Task: estimate the r2SCAN+D3(BJ) result for ordered BiSe1.5S0.5 [Cm, No. 8].
Answer: direction-averaged hole mass mh (harmonic mean) 0.287 m0

Task: estimate the r2SCAN meta-GGA result for Mo3Ag4Cu [P2/m].
Answer: computed energy gap 0.00 eV

Task: estimate the PET-OMat-S (machine-learned potential) result for IrAgNi2Al4 [I4mm].
Answer: C44 89.05 GPa, Hill-averaged Poisson ratio 0.362, polycrystalline P-wave velocity 5.130 km/s, vt (polycrystal) 2.389 km/s and θD from elastic constants 335.2 K

Task: estimate the MACE-MPA-0 (machine-learned potential) result for corundum-type diindium trioxide (sheared by +1.5% between the [0001] and [1-100] axes).
Answer: energy relative to the unstrained structure 0.557 meV/atom and shear stress σs 0.897 GPa

Task: estimate the MACE-MPA-0 (machine-learned potential) result for D03 trimanganese silicide (uniaxial [111] strain of -0.5%).
Answer: energy relative to the unstrained structure 0.253 meV/atom and uniaxial stress (tension positive) -1.500 GPa

Task: estimate the r2SCAN meta-GGA result for ferruccite (sodium borofluoride) [Cmcm, No. 63].
Answer: lattice parameter a 6.732 Å, cell length b 6.052 Å, lattice constant c 6.729 Å, crystallographic density Dx 2.660 g/cm^3 and average nearest-neighbor distance ⟨dNN⟩ 1.549 Å
In experiments on NaBF4 (Cmcm), a = 6.842, b = 6.272, c = 6.795 Å (293 K, synchrotron powder XRD, on the paper's own axes) and the density is 2.47 g/cm³ (293.15 K).

Q: What does HLE17 give for SrPd2Si2 [P4/nmm, No. 129] (sheared by +3.38% between the [001] and [110] axes)?
A: The computed energy gap is 0.00 eV.

Task: estimate the DFT (PBEsol) result for ytterbium diiodide (YbI2) [Pnma, No. 62] (at the lattice parameters of EuI2).
Answer: Hill shear modulus 7.72 GPa, Hill-averaged Young's modulus 17.78 GPa, Hill-averaged Poisson ratio 0.152, polycrystalline P-wave velocity 1.767 km/s, vt (polycrystal) 1.132 km/s and θD from elastic constants 109.0 K